Calculated properties

β-elemental tin (I4$_1$/amd), +2% biaxial strain in the (001) plane / GFN1-xTB (tight binding) / volume 23.0 Å³ per atom [expt.: unstrained Sn (I41/amd): volume = 27.06 Å³/atom (298 K, diffraction)]